{"compound": "SrCa2Ga3Ge3H3", "space_group": "No. 146", "method": "PW91", "average volume per atom [Å^3/atom]": 18.6}
{"compound": "NiCu2", "space_group": "No. 12", "method": "EAM (force field)", "average volume per atom [Å^3/atom]": 11.6}
{"compound": "Sc4Au4SnGe3", "space_group": "P-43m", "method": "r2SCAN", "average volume per atom [Å^3/atom]": 20.8}
{"compound": "ZrHfC2", "space_group": "No. 123", "method": "PBEsol", "average volume per atom [Å^3/atom]": 12.5}
{"compound": "vanadium(IV) sulfide (VS2)", "space_group": "No. 164", "method": "LDA", "average volume per atom [Å^3/atom]": 15.4}
{"compound": "antiferrodistortive strontium titanium oxide", "method": "PET-OMat-S (machine-learned potential)", "average volume per atom [Å^3/atom]": 12.2, "observed": "volume 11.84 Å³/atom (diffraction)"}
{"compound": "YInAlN3", "space_group": "No. 8", "method": "SevenNet-0 (machine-learned potential)", "average volume per atom [Å^3/atom]": 14.8}
{"compound": "Ba2PbZn3O6", "space_group": "No. 5", "method": "MACE-MPA-0 (machine-learned potential)", "average volume per atom [Å^3/atom]": 17.2}
{"compound": "NiRu3Si8", "space_group": "No. 221", "method": "PET-OMat-S (machine-learned potential)", "average volume per atom [Å^3/atom]": 14.8}
{"compound": "MnAsO3", "space_group": "No. 160", "method": "LDA", "average volume per atom [Å^3/atom]": 11.9}
{"compound": "Al2AsSb", "space_group": "R3m", "method": "PBE", "average volume per atom [Å^3/atom]": 26.8}
{"compound": "PbSi3C3Sn", "space_group": "No. 6", "method": "r2SCAN", "average volume per atom [Å^3/atom]": 15.6}